Calculated properties

formula & symmetry & theory & result & measured \\
\hline
monoclinic C$_{11}$H$_{11}$ClFeSi & Cc & r2SCAN+rVV10 & average electron effective mass 8.20 m_e & - \\
orthorhombic Fe-Ni-Cu compound FeNiCu & Imm2 & r²SCAN & 3d orbital population per Fe atom (occupied states) 6.7; centre of gravity of the occupied Fe 3d states with respect to the Fermi energy -3.24 eV; 3d orbital population per Ni atom (occupied states) 8.9; centre of gravity of the occupied Ni 3d states with respect to the Fermi energy -2.14 eV; 3d orbital population per Cu atom (occupied states) 9.7; centre of gravity of the occupied Cu 3d states with respect to the Fermi energy -3.36 eV & - \\
CuMnPa2O8 & P1 & r²SCAN & E_above_hull 74 meV per atom; E$_{coh}$ 6.35 eV per atom; ρ$_{calc}$ 8.42 g/cm3; formation energy per atom including spin-orbit coupling -2.818 eV per atom & - \\
orthorhombic calcium beryllium boride (CaBeB$_{14}$) & Imma & r2SCAN shifted to the HSE06 gap & RI at 589 nm (along a) 3.15; refractive index n$_b$ at 589 nm 3.07; refractive index for 589 nm light polarised parallel to the c-axis 3.15 & - \\
Rb2CeMnO4 & P2/m & r2SCAN+U & energy offset ΔE to the next same-spin valence band 0.00 eV & - \\
tetragonal Hf-Ru-Pd-Ga compound HfRuPdGa & I$\bar{4}$m2 & r²SCAN & V$_{zz}$(Ga) 0.46 ×10²¹ V/m²; asymmetry parameter of the electric field gradient at Ga 0.00; magnitude of the Ga quadrupole coupling constant 1.89 MHz; max. NQR freq. (Ga) 0.944 MHz & - \\
monoclinic calcium aluminum rhodium oxide (Ca$_2$AlRhO$_6$) & P2$_1$/c & r²SCAN & worst-axis resistivity scaling figure of merit ρ$_0$ × λ 36.1 ×10⁻¹⁶ Ω m²; spin polarization P of the electric current -100 % & - \\
Y2Cu7Al & P-4m2 & r²SCAN & average volume per atom 15.9 A^3/atom & - \\
SrAg2InF8 & P-1 & r²SCAN & stiffness coefficient c$_{45}$ -2.4 GPa; stiffness coefficient c$_{46}$ 5.3 GPa; stiffness coefficient c$_{56}$ -1.2 GPa & - \\
monoclinic rubidium tin bromide (Rb$_2$Sn$_3$Br$_8$) & C2/m & r2SCAN+rVV10 & m$_e$* along b 0.42 m_e; electron mass parallel to the c-axis 0.55 m_e; effective mass of electrons normal to the (100) plane 1.4 m_e & - \\
hexagonal Sc-Zn-Ga compound ScZnGa & P6$_3$/mmc & r²SCAN & 3d orbital population per Sc atom (occupied states) 2.0; centre of gravity of the occupied Sc 3d states with respect to the Fermi energy -1.76 eV; 3d orbital population per Zn atom (occupied states) 9.9; centre of gravity of the occupied Zn 3d states with respect to the Fermi energy -7.56 eV; 4s orbital population per Ga atom (occupied states) 1.3; centre of gravity of the occupied Ga 4s states with respect to the Fermi energy -6.84 eV & - \\
Ba4AsPBr2 & P2/m & r2SCAN+rVV10 & average electron effective mass 0.47 m_e & - \\
monoclinic potassium bismuth copper chloride (KBiCuCl$_6$) & C2 & r2SCAN+U+rVV10 & 3p orbital population per K atom (occupied states) 6.0; potassium 3p band centre (filled states only, valence band top at zero) -11.60 eV; 6s orbital population per Bi atom (occupied states) 2.0; bismuth 6s band centre (filled states only, valence band top at zero) -8.73 eV; 6p orbital population per Bi atom (occupied states) 1.8; 3d orbital population per Cu atom (occupied states) 9.3 & - \\
orthorhombic La-Pt-Al compound La$_3$Pt$_2$Al$_9$ & Immm & r²SCAN & 3p orbital population per Al atom (occupied states) 2.2; centre of gravity of the occupied Al 3p states with respect to the Fermi energy -3.04 eV & - \\
tetragonal praseodymium palladium antimonide (PrPdSb$_2$) & P4/nmm & r2SCAN+rVV10 & bare Drude plasma energy 4.00 eV; lowest principal unscreened plasma frequency 2.38 eV; lowest plasmon excitation energy 15.26 eV; LSPR quality factor −ε′/ε″ (λ = 633 nm) 0.35; fraction of incident sunlight absorbed by an opaque specimen 40 %; T$_{vis}$ of a 10 nm film 39 % & - \\
Fr3Hg2Cl7 & I4/mmm & r2SCAN+rVV10 & theoretical E$_g$ 0.89 eV & - \\
tetragonal Y-Mg-Cu compound YMg$_4$Cu$_2$ & P4$_2$/mnm & r²SCAN & PDOS(E$_F$) of yttrium 4d orbitals per eV per atom of Y 1.46; PDOS(E$_F$) of copper 3d orbitals per eV per atom of Cu 0.071 & - \\
orthorhombic Er-Pd-Ga compound ErPdGa$_2$ & Cmcm & r²SCAN & worst-axis resistivity scaling figure of merit ρ$_0$ × λ 17.0 ×10⁻¹⁶ Ω m² & - \\
monoclinic BaFe$_2$(P$_2$O$_7$)$_2$ & C2/c & r2SCAN+U & average volume per atom 12.6 A^3/atom & volume = 12.44 Å³/atom (298 K, diffraction) \\
monoclinic C$_{12}$H$_{12}$N$_2$O$_2$S$_2$ & P2$_1$/c & r2SCAN+rVV10 & 2p orbital population per N atom (occupied states) 2.4; nitrogen 2p band centre (filled states only, valence band top at zero) -6.84 eV; 3p orbital population per S atom (occupied states) 3.8; sulfur 3p band centre (filled states only, valence band top at zero) -3.14 eV & - \\
tetragonal Sr-Al compound Sr$_8$Al & I4/mmm & r²SCAN & optical absorption per unit volume of a small spherical particle in water between 400 and 700 nm 51 μm²/μm³; optical absorption per unit volume of a small spherical particle in water between 700 and 1350 nm 8.2 μm²/μm³ & - \\
tetragonal yttrium zirconium arsenide (Y$_4$ZrAs$_5$) & I4/m & r²SCAN & average volume of yttrium atoms by Bader partitioning 15.3 Å^3; average volume of zirconium atoms by Bader partitioning 15.3 Å^3; average volume of arsenic atoms by Bader partitioning 31.9 Å^3 & - \\
trigonal strontium silver sulfide (SrAg$_2$S$_2$) & P$\bar{3}$m1 & r²SCAN & electron effective mass m$_n$* (density of states) 0.20 m_e; N$_c$ at 300 K 2.3e+18 per cm³; ΔE to next CB 1.94 eV; effective mass (holes) 1.0 m_e; effective hole mass for density of states calculations 1.9 m_e; effective DOS N$_v$ (T = 300 K) 6.8e+19 per cm³ & - \\
cubic ZnIn$_2$S$_4$ & - & r²SCAN & average volume of zinc atoms by Bader partitioning 14.3 Å^3; average volume of indium atoms by Bader partitioning 14.7 Å^3; average volume of sulfur atoms by Bader partitioning 26.7 Å^3 & - \\
Li3Pu2Cl8 & P-1 & HSE06 & theoretical lowest direct bandgap 0.42 eV & - \\
trigonal silver bismuth selenide (AgBiSe$_2$) & P$\bar{3}$m1 & r2SCAN+rVV10 & average volume of silver atoms by Bader partitioning 19.3 Å^3; average volume of bismuth atoms by Bader partitioning 23.4 Å^3; average volume of selenium atoms by Bader partitioning 28.2 Å^3 & - \\
NaLa4AuO8 & Cmmm & r2SCAN shifted to the HSE06 gap & RI at 589 nm (along a) 2.14; refractive index n$_b$ at 589 nm 2.00; refractive index for 589 nm light polarised parallel to the c-axis 2.14 & - \\
Na2BaCoV2O8 & P-3 & r2SCAN+U & magnitude of the Ba quadrupole coupling constant 87.8 MHz; max. NQR freq. (Ba) 43.9 MHz; V$_{zz}$(Co) 9.48 ×10²¹ V/m²; asymmetry parameter of the electric field gradient at Co 0.27; magnitude of the Co quadrupole coupling constant 96.3 MHz; max. NQR freq. (Co) 20.5 MHz & - \\
orthorhombic Ba-Sr-Cu compound BaSr$_2$Cu & Pnna & r²SCAN & formation energy 0.03 eV per atom & - \\
orthorhombic Nb-Mn-Ir compound Nb$_2$MnIr$_5$ & Amm2 & r2SCAN with spin–orbit coupling & Mn orbital moment for magnetization along the c axis 0.087 Bohr magnetons; Mn orbital magnetic moment (spin quantization axis along a) 0.053 Bohr magnetons & - \\
triclinic neodymium zirconium oxide (Nd$_4$Zr$_3$O$_{12}$) & P$\bar{1}$ & r²SCAN & energy separation between the two highest valence bands 0.01 eV & - \\
MgO & Pm-3m & HSE06 & theoretical E$_g$ 4.19 eV & MgO (rock salt, Fm-3m): band gap = 7.83 eV \\